Relaxed structures from a DFT study of Ba on B's site in BN (P63/mmc)

They can include metastable forms and reference structures, such as a clean host or a free molecule. Learned potentials proposed many of the starting structures, and made any amorphous part.

A periodic cell (47 B, 1 Ba and 48 N atoms, charge +3, net moment 2 μB), relaxed in DD-RSH-CAM with forces of up to 0.14 eV/Å left:
96
Lattice="3.7508 -6.4965 6.5286 -7.5016 0 6.5286 -5.001 -8.662 0" pbc="T T T"
N -2.508 -5.782 1.206
N 0.005 -1.433 1.168
B -3.738 -5.012 1.305
B -1.281 -0.755 1.257
N -3.753 -3.597 1.496
N -1.257 -3.603 1.463
B -2.505 -2.884 1.481
N -2.513 -1.448 1.465
Ba -4.261 -7.686 2.993
N -8.748 -9.381 4.832
B -8.733 -7.941 4.842
N -5.001 -2.892 4.84
B -4.993 -1.456 4.782
B -7.505 -10.106 4.942
B -7.507 -5.766 4.948
B -6.256 -3.607 4.868
N -2.507 -2.883 4.944
B -3.765 -12.264 5.014
N -5.01 -11.539 5.048
N -2.512 -11.536 5.018
N -1.262 -9.376 5.04
N -7.494 -7.214 4.99
N -0.017 -7.213 4.977
B -0.02 -5.77 4.99
N -6.258 -5.048 5.019
N -1.267 -5.048 5.041
N 1.234 -5.046 4.954
B -3.757 -3.607 4.951
B -1.262 -3.604 5.008
B -2.504 -10.097 5.135
N -6.255 -9.37 5.105
B -1.254 -7.936 5.122
N -3.765 -5.054 5.119
B -5.015 -10.109 5.193
B -6.279 -7.934 5.249
B -2.506 -5.76 5.19
N -3.761 -9.371 5.308
N -2.514 -7.215 5.303
B -5.023 -5.743 5.258
N -5.022 -7.203 5.451
B -3.748 -7.937 5.555
N -11.012 -8.068 7.005
B -11.218 -9.51 7.411
B -9.877 -7.181 7.448
N -9.994 -10.129 7.785
N -8.732 -7.936 7.821
B -8.739 -9.393 7.886
B -7.508 -2.892 7.931
N -2.65 -14.505 8.003
B -3.827 -13.683 8.021
B -8.752 -5.042 7.955
B -5.008 -2.909 8.034
N -3.788 -12.252 8.056
N -1.264 -12.114 8.061
B -2.567 -11.505 8.053
N -7.525 -10.096 8.122
B -1.265 -9.374 8.149
B -7.492 -7.201 8.078
B -0.017 -7.212 8.122
N -7.522 -5.764 8.084
N -6.269 -3.599 8.057
N -6.28 -12.26 8.214
B -7.525 -11.543 8.183
B -5.039 -11.531 8.169
N -5.029 -10.092 8.232
N -2.528 -10.079 8.184
B -6.274 -9.371 8.211
N -6.27 -7.927 8.233
N -1.256 -7.938 8.211
N -0.041 -5.768 8.15
B -6.269 -5.042 8.166
B -1.285 -5.039 8.23
N -3.771 -3.606 8.196
B -3.782 -9.366 8.252
N -3.769 -7.925 8.274
B -5.02 -7.201 8.284
B -2.509 -7.212 8.278
N -5.028 -5.759 8.275
N -2.525 -5.769 8.297
B -3.773 -5.048 8.27
N -6.235 -13.706 11.341
B -6.247 -12.256 11.343
B -5.009 -10.1 11.34
N -3.757 -9.385 11.325
B -3.764 -7.949 11.315
N -2.501 -7.234 11.318
B -7.49 -14.446 11.439
N -7.509 -11.545 11.402
N -5.001 -11.544 11.357
B -7.511 -10.093 11.432
N -6.264 -9.379 11.372
B -6.272 -7.938 11.405
N -5.012 -7.213 11.378
B -5.032 -5.777 11.446
N -8.759 -13.71 11.489
B -8.764 -12.244 11.473

A periodic cell (47 B, 1 Ba and 48 N atoms, charge +2, net moment 3 μB), relaxed in DD-RSH-CAM with forces of up to 0.14 eV/Å left:
96
Lattice="3.7508 -6.4965 6.5286 -7.5016 0 6.5286 -5.001 -8.662 0" pbc="T T T"
N -3.497 -8.082 1.065
B -1.279 -0.791 1.246
B -3.7 -4.999 1.299
N -2.496 -5.776 1.416
N 0 -1.44 1.392
N -3.748 -3.584 1.484
B -2.496 -2.89 1.505
B -1.239 -5.048 1.57
N -1.25 -3.608 1.561
B 0.002 -2.897 1.555
Ba -5.034 -7.284 2.946
B -3.754 -12.267 4.849
N -2.505 -11.541 4.832
N 1.241 -5.047 4.8
N -5.006 -11.541 4.945
B -2.495 -10.106 4.941
N -8.749 -9.383 4.933
N -1.251 -9.382 4.905
B -8.753 -7.944 4.946
N -0.007 -7.218 4.867
B -0.004 -5.773 4.868
N -4.999 -2.89 4.94
B -5.002 -1.444 4.871
B -7.51 -10.107 5.015
B -1.247 -7.943 4.963
N -1.258 -5.051 4.952
B -6.249 -3.604 4.964
B -3.754 -3.602 5.016
B -1.255 -3.606 4.959
N -2.503 -2.884 4.977
B -5.002 -10.113 5.098
N -3.752 -9.374 5.116
N -7.491 -7.22 5.116
N -2.507 -7.22 5.133
B -7.507 -5.769 5.07
B -2.494 -5.769 5.104
N -6.244 -5.058 5.123
N -6.251 -9.376 5.154
N -3.755 -5.055 5.152
B -6.276 -7.952 5.377
B -3.725 -7.953 5.363
B -5 -5.745 5.365
N -5 -7.216 5.498
N -2.745 -14.559 7.524
N -1.262 -12.002 7.641
B -3.85 -13.697 7.812
B -11.212 -9.47 7.809
B -9.907 -7.206 7.837
B -2.566 -11.48 7.856
N -3.76 -12.271 7.975
N -9.975 -10.139 8.045
N 1.229 -7.955 7.972
B -0.022 -7.222 8.037
N -0.048 -5.778 8.014
B -5.019 -11.542 8.146
N -2.521 -10.069 8.072
B -8.732 -9.397 8.111
B -1.258 -9.367 8.075
N -8.71 -7.948 8.074
N -1.256 -7.937 8.149
N -6.256 -12.27 8.185
B -7.505 -11.552 8.219
N -7.497 -10.111 8.216
N -5.005 -10.106 8.221
B -3.77 -9.364 8.205
B -7.478 -7.215 8.202
B -2.505 -7.215 8.226
N -7.506 -5.772 8.196
N -2.512 -5.778 8.23
B -6.258 -5.048 8.237
B -1.283 -5.046 8.151
N -6.255 -3.606 8.175
N -3.748 -3.62 8.229
B -4.99 -2.912 8.164
B -6.254 -9.385 8.252
N -6.243 -7.94 8.267
N -3.756 -7.931 8.263
B -5.001 -7.207 8.289
N -5.011 -5.766 8.274
B -3.756 -5.057 8.262
B -7.499 -14.437 11.32
N -8.751 -13.713 11.307
B -8.75 -12.269 11.327
N -7.496 -11.549 11.331
B -6.252 -7.942 11.341
B -3.749 -7.942 11.323
N -5.002 -7.22 11.307
N -2.497 -7.221 11.325
B -5.003 -5.773 11.312
N -6.239 -13.716 11.352
B -6.246 -12.273 11.359
N -4.991 -11.553 11.432
B -7.498 -10.107 11.362
B -4.997 -10.107 11.385
N -6.248 -9.386 11.354
N -3.744 -9.389 11.388

A periodic cell (47 B, 1 Ba and 48 N atoms, charge +2, net moment 1 μB), relaxed in DD-RSH-CAM with forces of up to 0.38 eV/Å left:
96
Lattice="3.7508 -6.4965 6.5286 -7.5016 0 6.5286 -5.001 -8.662 0" pbc="T T T"
N -3.498 -8.072 1.043
B -1.278 -0.791 1.221
B -3.7 -5.005 1.276
N -2.49 -5.773 1.393
N 0.002 -1.438 1.366
N -3.749 -3.589 1.483
B -2.496 -2.892 1.51
B 0.005 -2.893 1.544
B -1.235 -5.045 1.563
N -1.246 -3.605 1.56
Ba -5.022 -7.297 3.005
B -3.756 -12.266 4.843
N -2.507 -11.539 4.828
N 1.241 -5.046 4.794
N -5.006 -11.539 4.942
B -2.496 -10.104 4.944
N -8.749 -9.382 4.934
N -1.252 -9.381 4.907
B -8.75 -7.943 4.947
N -0.007 -7.218 4.867
B -0.005 -5.773 4.865
N -5 -2.89 4.942
B -5.002 -1.444 4.87
B -7.51 -10.106 5.019
B -1.248 -7.943 4.97
N -1.259 -5.051 4.953
B -6.249 -3.606 4.969
B -3.755 -3.603 5.021
B -1.255 -3.606 4.958
N -2.504 -2.884 4.978
B -5.003 -10.113 5.109
N -3.753 -9.373 5.129
N -7.489 -7.221 5.129
N -2.508 -7.22 5.149
B -7.506 -5.77 5.08
B -2.494 -5.769 5.117
N -6.243 -5.058 5.137
N -6.251 -9.375 5.166
N -3.756 -5.056 5.166
B -6.276 -7.952 5.405
B -3.725 -7.953 5.395
B -5.001 -5.746 5.391
N -5 -7.216 5.542
N -2.753 -14.561 7.531
N -1.26 -12.02 7.626
B -3.852 -13.695 7.787
B -2.565 -11.489 7.828
B -11.213 -9.463 7.782
B -9.906 -7.203 7.815
N -3.766 -12.269 7.939
N -9.977 -10.132 8.036
N 1.228 -7.956 7.978
B -0.023 -7.222 8.042
N -0.048 -5.778 8.017
B -5.021 -11.542 8.13
N -2.519 -10.078 8.066
B -8.732 -9.394 8.106
B -1.258 -9.37 8.074
N -8.712 -7.945 8.071
N -6.257 -12.269 8.179
B -7.506 -11.551 8.216
N -7.498 -10.109 8.213
N -5.007 -10.107 8.217
B -3.769 -9.37 8.206
N -1.259 -7.938 8.153
B -7.479 -7.213 8.205
B -2.508 -7.216 8.232
N -7.504 -5.77 8.198
N -2.513 -5.777 8.234
B -6.256 -5.046 8.24
B -1.282 -5.046 8.153
N -6.254 -3.604 8.171
N -3.75 -3.616 8.227
B -4.992 -2.906 8.159
B -6.254 -9.384 8.254
N -6.246 -7.94 8.275
N -3.757 -7.935 8.27
B -5.002 -7.209 8.294
N -5.01 -5.766 8.279
B -3.756 -5.054 8.264
B -7.498 -14.436 11.317
N -8.751 -13.712 11.307
N -6.237 -13.716 11.348
B -8.751 -12.268 11.322
N -7.495 -11.549 11.326
B -6.253 -7.942 11.338
B -3.749 -7.943 11.319
N -5.001 -7.221 11.303
N -2.497 -7.221 11.322
B -5.004 -5.773 11.307
B -6.245 -12.273 11.355
N -4.99 -11.554 11.432
B -7.498 -10.107 11.36
B -4.997 -10.107 11.384
N -6.248 -9.386 11.352
N -3.744 -9.39 11.387

A periodic cell (48 B and 48 N atoms), relaxed in DD-RSH-CAM with forces of up to 0.13 eV/Å left:
96
Lattice="3.7508 -6.4965 6.5286 -7.5016 0 6.5286 -5.001 -8.662 0" pbc="T T T"
B -3.754 -9.391 1.649
N -6.253 -7.95 1.656
N -3.753 -7.949 1.653
B -5.003 -7.227 1.654
B -2.504 -7.227 1.65
N -5.002 -5.783 1.655
N -2.502 -5.785 1.654
B -3.751 -5.061 1.655
B -1.254 -5.062 1.652
N -3.753 -3.618 1.656
N -1.252 -3.619 1.653
B -2.502 -2.897 1.654
B -0.003 -2.894 1.652
N -2.502 -1.452 1.657
N -0.001 -1.453 1.654
B -1.252 -0.731 1.656
B -3.748 -12.262 4.924
N -4.998 -11.54 4.928
N -2.497 -11.54 4.922
B -7.5 -10.096 4.926
B -4.998 -10.097 4.931
B -2.498 -10.097 4.927
N -8.75 -9.374 4.92
N -6.248 -9.375 4.931
N -3.748 -9.374 4.93
N -1.247 -9.375 4.925
B -8.75 -7.931 4.918
B -6.249 -7.931 4.927
B -3.747 -7.932 4.933
B -1.248 -7.931 4.927
N -7.499 -7.209 4.92
N -4.996 -7.21 4.926
N -2.498 -7.209 4.929
N 0.002 -7.209 4.923
B -7.5 -5.765 4.919
B -4.999 -5.766 4.926
B -2.498 -5.766 4.929
B 0.002 -5.765 4.924
N -6.249 -5.043 4.92
N -3.748 -5.043 4.929
N -1.248 -5.043 4.927
N 1.253 -5.044 4.92
B -6.25 -3.6 4.917
B -3.75 -3.599 4.925
B -1.248 -3.6 4.929
N -4.999 -2.877 4.92
N -2.499 -2.877 4.928
B -5 -1.434 4.918
B -3.752 -13.723 8.189
N -6.254 -12.28 8.193
N -3.753 -12.28 8.191
B -7.504 -11.557 8.192
B -5.003 -11.558 8.193
B -2.502 -11.56 8.188
N -10.007 -10.115 8.186
N -7.506 -10.113 8.192
N -5.003 -10.114 8.191
N -2.502 -10.117 8.189
B -8.756 -9.391 8.188
B -6.254 -9.393 8.189
B -3.752 -9.393 8.187
B -1.253 -9.393 8.189
N -8.755 -7.947 8.183
N -6.254 -7.949 8.185
N -3.753 -7.949 8.188
N -1.251 -7.95 8.19
B -7.503 -7.226 8.182
B -5.003 -7.227 8.184
B -2.501 -7.228 8.188
B -0.001 -7.226 8.191
N -7.505 -5.782 8.18
N -5.004 -5.784 8.185
N -2.503 -5.784 8.191
N -0.001 -5.783 8.191
B -6.253 -5.061 8.182
B -3.753 -5.062 8.188
B -1.252 -5.062 8.192
N -6.256 -3.618 8.182
N -3.753 -3.618 8.189
B -5.004 -2.897 8.185
B -7.498 -14.428 11.44
N -8.748 -13.706 11.444
N -6.249 -13.705 11.442
B -8.749 -12.264 11.447
B -6.249 -12.262 11.443
N -7.499 -11.541 11.446
N -5 -11.54 11.444
B -7.499 -10.097 11.448
B -4.999 -10.096 11.444
N -6.249 -9.374 11.446
N -3.749 -9.374 11.442
B -6.249 -7.93 11.445
B -3.748 -7.931 11.441
N -4.998 -7.209 11.443
N -2.499 -7.208 11.44
B -4.998 -5.765 11.444
